Ta2Nb2VN5 (space group P3m1) was studied in r²SCAN, where its average volume per atom equals 10.4 Å³ per atom.
Within rigid-ion Morse (force field), magnesium aluminate (space group No. 63) (+0.5% uniaxial strain parallel to [001]) is found to have an average volume per atom of 8.5 Å³ per atom. In experiments on unstrained MgAl2O4 (Fd-3m), the volume is 9.45 Å³/atom (diffraction).
tetragonal zircon BiVO4 (space group I41/amd) (-1.6% biaxial strain in the (001) plane) was studied in r²SCAN, where its average volume per atom equals 14.0 Å³ per atom. Experiment gives unstrained BiVO4 (I41/amd) a volume of 14.63 Å³/atom (diffraction).
Within HISS, LaRu2P2 (space group No. 139) is found to have an average volume per atom of 17.2 Å³ per atom.